Simulation summary

crystal	space group	case	experiment	functional	remark	result
TlAuS2	Imma	-	-	HSE	-	V/N 23.4 Å³ per atom
Mo3Sb2O12	Pbcn	-	-	r²SCAN	-	formation enthalpy -1.84 eV per atom
ordered CaSe0.5S0.5	P3m1	-	-	r2SCAN+rVV10	-	total magnetic moment per atom 0.00 μB per atom
BaSc4Ru3Sb	P4/nmm	-	-	r²SCAN	-	total magnetic moment per atom 0.00 μB per atom
Li3Ta3B8	R-3m	-	-	r²SCAN	-	total magnetic moment per atom 0.00 μB per atom
Cs3Cu2Cl5	Pnma	-	-	HSE	-	theoretical energy gap 4.24 eV
RbHTe2O6F2	P1	(01-1) surface	-	r2SCAN+rVV10	may be polar	surface energy per unit area 0.38 J m⁻²
Na2Pd3Pt3GeSi3	Cmmm	-	-	r²SCAN	-	total magnetic moment per atom 0.00 μB per atom
MgNi2O4	Pmma	-	-	r2SCAN+U	-	formation enthalpy -1.59 eV per atom
inverse spinel Mg2SnO4	Imma	-	-	the study of doping limits (r2SCAN, against HSE06's band edges)	-	CBM energy minus n-type Fermi-level pinning energy 0.04 eV; lowest Fermi level attainable by p-type doping, referenced to the VBM 1.85 eV
Cs8W3TeO16	Pm	-	-	HSE	-	theoretical Eg^dir 5.24 eV; theoretical SOC-corrected band gap 5.25 eV
Ag3InSb2S6	R3	(10-14) surface	-	r2SCAN+rVV10	-	surface energy per unit area 0.44 J m⁻²
SO3	R-3c	-	-	r2SCAN+rVV10	-	shear elastic modulus 234 GPa; E 512 GPa
K4ZnO3	Cc	-	-	HSE	-	theoretical energy gap 3.01 eV
Co21PdAl17Te2	I4mm	-	-	r²SCAN	-	crystallographic density Dx 6.76 g/cc; decomposition energy ΔEd (compound minus competing phases) 56 meV atom⁻¹; E_coh per atom 4.54 eV per atom; Fermi-level density of states 0.31 per eV per atom
Y3Pd5 (112) surface	Cmcm	-	-	r²SCAN	-	surface energy per unit area 1.32 J m⁻²
KYMgCdSe2S2	R3m	-	-	r²SCAN	-	V/N 26.8 Å³ per atom
Ce3ON3	I-43m	-	-	r²SCAN	-	max. atomic moment 0.32 μ_B; magnetization 0.09 T; modulus of the electron spin polarization P(EF) 100 %; energy by which FM order is favored over the best competing order 6 meV per magnetic atom
NaBiS2	R-3m	neutral bismuth vacancy (V_Bi)	-	r2SCAN+rVV10	-	change in total supercell magnetisation on introducing a vacancy 0.00 μ_B
Ca12IrPb4 (100) surface	Im-3m	-	-	r²SCAN	-	surface energy per unit area 0.62 J m⁻²
CsLiMoO4	F-43m	-	optical gap 4.2 eV (single crystal, optical absorption edge)	DD-r2SCANH with spin-orbit coupling	-	theoretical energy gap 8.36 eV
RhCu3H	Imma	-	-	r²SCAN	-	shear elastic modulus 60 GPa; E 161 GPa
CoPd7 (114) surface	I4/mmm	-	-	RPBE	-	surface energy per unit area 1.14 J m⁻²
NbW2B	P42/n	-	-	r²SCAN	-	formation enthalpy -0.23 eV per atom
Na2CdSe2	Ibam	-	-	HSE	-	theoretical Eg^dir 2.21 eV; theoretical SOC-corrected band gap 2.12 eV
Cu2Zn5BeAl2Se4S6	C222	wavelength: 561	-	HSE06 with independent particles	-	HSE06 absorption coefficient at 561 nm 0 per μm; ion-clamped IPA dielectric constant computed on HSE06 bands 5.37; Abbe number from the HSE06 band structure 16.6
Li2NiZnAs2	P-4m2	-	-	r2SCAN+rVV10	-	total magnetic moment per atom 0.00 μB per atom
Zr7SnO16	P-1	start: r²SCAN	-	GW (G0W0 from r2SCAN)	-	theoretical energy gap 5.15 eV
TiAl12	P6_3/m	-	-	r²SCAN	-	formation enthalpy -0.04 eV per atom
Ga(OH)2F	P-1	(11-1) surface, against: InP	-	r2SCAN+rVV10	about 0.5 eV less on a face of like energy	ionisation potential from a semi-local functional 9.30 eV; depth of the conduction band minimum below the vacuum level in semilocal DFT 4.61 eV
Fe2TiO4	C2/m	-	Fe2TiO4 (Fd-3m): volume 11.14 Å³/atom (diffraction)	r2SCAN+U	-	V/N 11.1 Å³ per atom
Ba3YIn2O4	P-42m	-	-	r²SCAN	-	total magnetic moment per atom 0.00 μB per atom